Computed values

Formula, Space group, System, measured, Theory, Remark, Result
GeSb2Se4, R-3m, "(11-20) surface, 7.6 Å film", -, r2SCAN, -, calculated smallest direct gap 0.851 eV
MnCoPdNi, Pmm2, -, -, MACE-MPA-0 (machine-learned potential), without LO-TO splitting, highest optical phonon frequency at Γ 216 cm-1
HfN3Ti2, "P-3m1, #164", -, -, PBEsol, -, electronic density of states near the Fermi level (within about 0.4 eV) 0.363 states/eV per atom
ClGe2PZr2, "P4mm, #99", -, -, LDA, -, electronic density of states near the Fermi level (within about 0.4 eV) 0.233 states/eV per atom
InSbSe3, "C2/m, #12", "free-standing 2D crystal, 1L", -, r2SCAN+D3(BJ), -, mean NN distance 2.751 angstrom; separation of the outermost nuclei along the surface normal 6.686 angstrom; unit-cell edge length a 3.976 angstrom; b 6.880 angstrom
indium monosulfide, "C2/m, #12", "free-standing 2D crystal, 3L", "bulk InS (β, orthorhombic, Pnnm): band gap 2.07 eV (indirect)", HSE06@PBE, -, calculated E_gap 2.56 eV
(0 1 0)-oriented CaLiN surface, "Pnma, #62", 7.3 Å thick film, -, HSE06@PBE, -, calculated smallest direct gap 1.841 eV
K3NdO8P2, "P21/m, #11", "neutral O vacancy (V_O) (site 6 of 6), 28-atom simulation cell, with respect to the elemental phases", -, MACE-MPA-0 (machine-learned potential), -, defect formation energy 5.01 eV
ordered WSe1.5Te0.5, "P21/m, #11", "free-standing 2D crystal, 1L", -, LDA, -, calculated smallest direct gap 1.517 eV
Ba2O6TiZr, "P4mm, #99", "neutral Ti vacancy (V_Ti), 40 atoms per supercell", "undoped Ba2O6TiZr (alloy, Pm-3m): band gap 3.3 eV (diffuse reflectance)", HSE06, -, calculated widest gap in the density of states around EF 3.101 eV; calculated energy separation between the highest filled and lowest empty states 0.181 eV; net spin magnetisation per cell 4 μ_B; maximum atom-resolved spin moment 0.588 μ_B
Mo3ReS5Se3, Pm, -, -, LDA, doubtful: it includes the strain energy of another functional's geometry, E_f -0.79 eV atom⁻¹
lead(II) oxide, -, "neutral Pb vacancy (V_Pb) in a sheet, 36-atom supercell, O-rich conditions", -, LDA, doubtful: it includes the strain energy of another functional's geometry, defect formation energy 1.71 eV
GaP, C2/m, "neutral P vacancy, under -1% of biaxial strain in the (11-20) plane, 36-atom cell, Ga-rich", -, PBE, doubtful: it includes the strain energy of another functional's geometry, defect formation energy 1.44 eV
(0001)-oriented Mn3Sn surface, "P63/mmc, #194", 8.6 Å thick film, -, optB86b-vdW, doubtful: it includes the strain energy of another functional's geometry, surface formation energy 1.95 J m⁻²
ordered InAs0.25P0.75, "P-43m, #215", -, -, MACE-MPA-0 (machine-learned potential), -, cell volume per atom 27.4 Å^3/atom
HfTiO4, P21212, "neutral Ti vacancy, 24-atom cell, from the pure elements", -, MACE-MPA-0 (machine-learned potential), -, defect formation energy 14.80 eV
GaSTeTl, "R3m, #160", "free-standing 2D crystal, 1L", -, PBE+D3(BJ), -, E_f -0.13 eV atom⁻¹
RuCo5Al6, P4/mmm, "Ir substituting for Co (site 1 of 3), 1 in 10", -, PBE, -, energy of substitution -0.71 eV
As2Ga3InSb2, "Cm, #8", -, -, PBEsol, -, unit-cell edge length a 14.05 angstrom; b 4.241 angstrom; c-axis length 7.337 angstrom; ρ 5.532 g/cm³; mean NN distance 2.526 angstrom; β angle of the conventional unit cell 99.92 degrees
As6Ga8PSb, "Pmm2, #25", "neutral P-on-Ga antisite defect (P_Ga) (next to 3 As and 1 P), 32 atoms per supercell", -, PBE+D4, -, calculated energy separation between the highest filled and lowest empty states 0.048 eV
MoS4Zr, "P-6m2, #187", -, -, r2SCAN, -, electronic density of states near the Fermi level (within about 0.4 eV) 0.148 states/eV per atom
HfSe4W, "P1, #1", -, -, rev-vdW-DF2, -, electronic density of states near the Fermi level (within about 0.4 eV) 0.547 states/eV per atom
(0 0 1)-oriented β-NOTa surface, -, 5.1 Å thick film, -, PBEsol, -, mean NN distance 1.938 angstrom; film thickness t from the outermost nuclear positions 4.622 angstrom; shortest interatomic distance d_min 1.912 angstrom
In4S2SeTe, "Cm, #8", -, -, HSE06@PBE, -, calculated E_gap 1.07 eV